First-principles data

With PBE, we obtain for Na3NpO4 in Fmmm a computed energy band gap of 0.00 eV.

Calculations on OsP4 in P21/c with HSE06 yield a computed energy band gap of 2.01 eV. Measurements on OsP4 (r, CdP4 type, P21/c) find a band gap of 0.4 eV (powder, 300 to 500 K, thermal gap, twice the resistivity activation energy, resistivity vs temperature).

Calculations on Ge5Hf11O32 in P2 with HSE06 yield a computed energy band gap of 5.67 eV.

Calculations on CuMn2O4 in Imma with r2SCAN yield a computed energy band gap of 0.22 eV.

With r²SCANh, we obtain for ordered BeGe0.5Si0.5N2 in Pm a computed energy band gap of 5.83 eV.

Calculations on CrCsNaO4 in P63 with r²SCAN+rVV10 yield a computed energy band gap of 3.46 eV.

Calculations on BaPdS3 in P63/mmc with HSE06 yield a computed energy band gap of 0.69 eV.

With DD-RSH-CAM with spin-orbit coupling, we obtain for CaN2Zn2 in P63/mmc a computed energy band gap of 1.76 eV. In the lab, CaN2Zn2 (crystalline CaN2Zn2, P-3m1) shows a band gap of 1.9 eV (powder, 300 K, optical absorption).

Calculations on Cs4MnPbSe4 in I222 with PBE yield a computed energy band gap of 1.85 eV.

Calculations on Mn5(SO4)6 in P-1 with r2SCAN yield a computed energy band gap of 0.78 eV.

With HSE06, we obtain for InAlSiS4 in I-4 a computed energy band gap of 3.27 eV.

Calculations on Cl3HgK3 in Pm-3m with HSE06 yield a computed energy band gap of 3.71 eV.

Calculations on CoSiTi in Pnma with HSE06 yield a computed energy band gap of 0.00 eV.

Calculations on Ca2N8Si5 in Cc with HSE06 yield a computed energy band gap of 4.67 eV. In the lab, Ca2N8Si5 (Cc) shows an optical gap of 4.44 eV (monoclinic).

Calculations on Al3AsP2 in P42/mmc with HSE06 yield a computed energy band gap of 1.69 eV.

With r2SCAN, we obtain for Li2BeO2 in Iba2 a computed energy band gap of 6.89 eV.

With r2SCAN, we obtain for GaLiSi in F-43m a computed energy band gap of 0.32 eV.

With r²SCANh, we obtain for MgRa2S3 in Pnma a computed energy band gap of 3.49 eV.

With r2SCAN, we obtain for CdO6Sr2Te in P21/c a computed energy band gap of 2.56 eV. As measured, it has a band gap of 3.8 eV (powder, diffuse reflectance).

With HSE06+D3, we obtain for tetragonal S2Si in I-42d a computed energy band gap of 3.83 eV.

Calculations on Ca3Ge8K2 in Pm with HSE06 yield a computed energy band gap of 0.66 eV.

Calculations on Bi2F7Rb in C2/m with HSE06 yield a computed energy band gap of 6.24 eV.

With PBE+U, we obtain for Ba2CrO6Ru in P63mc a computed energy band gap of 0.76 eV.

Calculations on O4Rb4Sn in P-1 with r²SCANh yield a computed energy band gap of 3.64 eV.

Calculations on BF4Rb in I41/amd with r²SCAN0 yield a computed energy band gap of 11.56 eV.

With HSE06, we obtain for BiIO2Pb in C2/m a computed energy band gap of 3.02 eV. As measured, BiIO2Pb (alloy, I4/mmm) has a band gap of 2.34 eV (optical absorption).

Calculations on As5BiGe2Si2 in P-3m1 with r²SCAN+rVV10 yield a computed energy band gap of 0.00 eV.

Calculations on Li2AlO2F in P-3m1 with HSE06 yield a computed energy band gap of 8.68 eV.

With HSE06+D3, we obtain for LuO4Ta in I41/a a computed energy band gap of 6.09 eV.

With r²SCAN+rVV10, we obtain for Cl2Cu3I in I-4m2 a computed energy band gap of 1.11 eV.

With r²SCAN+rVV10, we obtain for Mo2NaO4 in Pnma a computed energy band gap of 0.00 eV.

With r²SCAN+U+rVV10, we obtain for Co2O4V in I41/amd a computed energy band gap of 0.53 eV.